Crystal	Space group	Theory	Result	experiment
RbPaF$_6$	P$\bar{3}$1c	HSE	calculated band gap 6.91 eV	-
Eu$_2$IF$_3$	P4/nmm	r²SCAN+rVV10	calculated least direct gap 0.40 eV	-
Rb$_2$PtBr$_2$Cl$_3$	I4/mmm	r²SCAN+rVV10	formation energy -1.42 eV per atom	-
Ba$_2$NiMnO$_6$	Fm$\bar{3}$m	r²SCAN+U	density 6.44 g/cm³	-
CsCoCl4	I41/a	r²SCAN+U	largest atomic moment 2.87 μB; magnetisation 0.00 T; lead of parallel spins over the best other order -3 meV per magnetic atom	-
Ba$_2$Be$_2$HfO$_6$	R$\bar{3}$m	DD-r²SCANH with spin-orbit coupling	calculated band gap 7.65 eV	-
Na$_3$BS$_3$	C2/c	GGA-PBE	volume 21.4 Å³ per atom	volume = 20.90 Å³/atom (diffraction)
K3Fe2F7	I4/mmm	r²SCAN+U	density 3.30 g/cm³; energy above competing phases 0 meV/atom	-